Calculated properties

Ca₃Al₂Sn₂SiO₁₂ (space group I4₁/acd) by DFT-HSE06 -> calculated VBM–CBM gap 5.53 eV
Mg3ZnS4 (space group Pmn21) by DD-r2SCANH with spin-orbit coupling -> calculated VBM–CBM gap 5.29 eV
CuGaSeS (space group Pmm2) by DFT-r2SCAN -> calculated VBM–CBM gap 0.53 eV [experiment: CuGaSeS (I-42d): optical gap 1.92 eV (absorption)]
Ba₃P₄ (space group Fdd2) by DFT-HSE06 -> calculated VBM–CBM gap 1.09 eV
Y₃In₄ (space group R3̄) by DFT-r2SCAN -> calculated VBM–CBM gap 0.00 eV
BaP₂ (space group P2₁/c) by DFT-HSE06 -> calculated VBM–CBM gap 1.15 eV
Y2MoO6 (space group C2/c) by DFT-HSE06 -> calculated VBM–CBM gap 3.65 eV
Au₄(SO₄)Te (space group P2₁3) by DD-r2SCANH with spin-orbit coupling -> calculated VBM–CBM gap 1.11 eV
α-Ga4GeO8 (space group C2/m) by DFT-HSE06 -> calculated VBM–CBM gap 4.19 eV
Y3InO6 (space group Cmc21) by DFT-HSE06 -> calculated VBM–CBM gap 4.04 eV [experiment: Y1.5In0.5O3 (alloy, Ia-3): band gap 4.7 eV (film, UV-vis transmission)]
Al₂Se₃ (space group R3̄m) by HSE06+D3 -> calculated VBM–CBM gap 0.84 eV [experiment: Al2Se3 (defect wurtzite, P63mc): band gap 3.1 eV (300 K)]
Sc₃NSe₃ (space group Pnma) by DFT-HSE06 -> calculated VBM–CBM gap 1.80 eV
SrZn₃O₄ (space group Cm) by DD-r2SCANH with spin-orbit coupling -> calculated VBM–CBM gap 4.19 eV
BiScSe₃ (space group P2₁/m) by DFT-HSE06 -> calculated VBM–CBM gap 1.54 eV
SrPa₂O₆ (space group P3̄m1) by rev-vdW-DF2 -> calculated VBM–CBM gap 3.21 eV
SnC₂O₄ (space group C2/c) by DFT-HSE06 -> calculated VBM–CBM gap 3.82 eV